First-principles data

- alumina [R3m, #160], (0001) biaxial strain, ε = +1.5%: DFT (LDA) V/N 9.1 Å³/atom [experiment: unstrained Al2O3 (R-3c): volume = 8.50 Å³/atom (diffraction)]
- AlH3 [R-3c], -0.8% biaxial strain in the (0001) plane: DFT (PBEsol) V/N 7.9 Å³/atom [experiment: unstrained AlH3 (Pnnm): volume = 9.52 Å³/atom (293 K, diffraction)]
- ordered Sn<sub>0.25</sub>Si<sub>0.25</sub>Ge<sub>0.5</sub> [P3m1, #156], ε_[1-100] = +1.2%, uniaxial: DFT (PBE) V/N 26.0 Å³/atom
- ordered ZnGe<sub>0.5</sub>Si<sub>0.5</sub>N<sub>2</sub> [Pc, #7], ε_[001] = -1%, uniaxial: PET-OMat-S (machine-learned potential) V/N 11.1 Å³/atom
- HfCo<sub>6</sub>Ge<sub>4</sub>Si<sub>2</sub> [P-6m2, #187], (11-20) biaxial strain, ε = -2%: MACE-MPA-0 (machine-learned potential) V/N 12.6 Å³/atom
- BaNbPt4 [F-43m]: DFT (PBEsol) V/N 18.5 Å³/atom
- CuAgGa2Se4 [I-4]: DFT (PBEsol) V/N 23.1 Å³/atom
- PtPd<sub>3</sub>Si<sub>4</sub> [Pm, #6], (010) biaxial strain, ε = +1.2%: DFT (r2SCAN) V/N 15.0 Å³/atom
- anatase titanium dioxide, (001) biaxial strain, ε = +1%: DFT (LDA) V/N 11.2 Å³/atom [experiment: unstrained TiO2 (I41/amd): volume = 11.17 Å³/atom (diffraction)]
- TiMoN<sub>2</sub> [P-3m1, #164]: DFT (PBE) V/N 9.9 Å³/atom
- TlGaPAs [I-4m2]: DFT (PBE) V/N 26.0 Å³/atom
- PtCu [P4/mmm, #123], at a pressure of 3 GPa: DFT (PBEsol) V/N 13.1 Å³/atom
- Co<sub>5</sub>Pd<sub>3</sub>SiGe<sub>3</sub> [P3m1, #156]: DFT (PBEsol) V/N 12.4 Å³/atom
- CuMnSb [I-4m2], +2.25% biaxial strain in the (110) plane: DFT (PBEsol) V/N 18.1 Å³/atom
- TaNbAsP [Imm2], -0.5% biaxial strain in the (100) plane: DFT (PBEsol) V/N 16.3 Å³/atom
- PdNi3 [Fm-3m], at 12 GPa: DFT (PBE) V/N 11.5 Å³/atom
- InGa2N3 [Cm], -1% biaxial strain in the (100) plane: SevenNet-0 (machine-learned potential) V/N 12.9 Å³/atom
- Nb2Ti6Si7Ge [Pmmm]: DFT (r2SCAN) V/N 15.0 Å³/atom
- HfGeSi<sub>2</sub>O<sub>8</sub> [Cmm2, #35]: DFT (PBE) V/N 9.6 Å³/atom
- fluorite-type silica: DFT (PBEsol) V/N 7.8 Å³/atom [experiment: SiO2 (P3221): volume = 12.54 Å³/atom (diffraction)]
- scandium aluminate [C2/c, #15], at a pressure of 12 GPa: DFT (r2SCAN) V/N 8.9 Å³/atom [experiment: ScAlO3 (Pnma) at ambient pressure: volume = 9.30 Å³/atom (293 K, diffraction)]
- wurtzite gallium antimonide: DFT (PBE) V/N 30.0 Å³/atom
- ordered Zr<sub>0.5</sub>Hf<sub>0.5</sub>Si<sub>0.5</sub>Ge<sub>0.5</sub> [Pmmm, #47]: DFT (r2SCAN) V/N 18.5 Å³/atom
- ordered Hf<sub>0.25</sub>Zr<sub>0.75</sub>O<sub>2</sub> [I-42m, #121], ε_[110] = +0.5%, uniaxial: PET-OMat-S (machine-learned potential) V/N 11.5 Å³/atom
- TiTa8AlC6 [P-6m2]: MACE-MPA-0 (machine-learned potential) V/N 12.9 Å³/atom
- Hf3SnS8 [P-3m1], +1% biaxial strain in the (0001) plane: PBE+D3(BJ) V/N 22.1 Å³/atom
- Ca4GeN4 [P21/c], -1.5% biaxial strain in the (010) plane: PET-OMat-S (machine-learned potential) V/N 15.4 Å³/atom
- BaFe<sub>2</sub>PAs [I4mm, #107], (110) biaxial strain, ε = +3%: DFT (PBE) V/N 19.8 Å³/atom
- ZrGeSi<sub>2</sub>O<sub>8</sub> [P3, #143], at a pressure of 2 GPa: DFT (r2SCAN) V/N 17.5 Å³/atom
- ditantalum silicide [I4/mcm, #140]: PET-OMat-S (machine-learned potential) V/N 16.2 Å³/atom
- WGeSi [C2/m, #12], (010) biaxial strain, ε = -2.4%: DFT (PBEsol) V/N 13.7 Å³/atom
- 4H-germanium carbide [P6<sub>3</sub>mc, #186], (0001) biaxial strain, ε = +2%: MACE-MPA-0 (machine-learned potential) V/N 12.8 Å³/atom